DFT results

r2SCAN gives L12 TiPd3 a density of 10.29 g/cm³, a mean distance to the nearest neighbour of 2.756 Å, a lattice constant a of 3.898 Å and a mean distance from Pd to its 12 nearest neighbours of 2.756 Å. As measured, it has a = 3.82 Å (diffraction).
PBEsol predicts that Zn4Ga2MgAl (#12) ((1,1) superlattice) has a volume of 15.9 Å³ per atom.
PBEsol predicts that Mn2Co4AlGe (P4/mmm) (1 + 1 superlattice) has a volume of 11.2 Å³ per atom.
EAM (force field) gives FePd5 (#65) a volume of 14.2 Å³ per atom.
r2SCAN gives NaLaNiCuAs2 (#156) ((1,1) superlattice) an energy of formation of -0.77 eV per atom.
PBEsol predicts that Cs2CaMgSb2 (#115) has an energy of formation of -0.72 eV per atom.
r²SCAN-L gives Ca2Cu2BiSb (#115) ((2,2) superlattice) a density of states within about 0.4 eV of the Fermi level of 0.058 states/eV per atom.
PBEsol predicts that SrY2Se2S2 (#10) ((3,3) superlattice) has a volume of 27.9 Å³ per atom.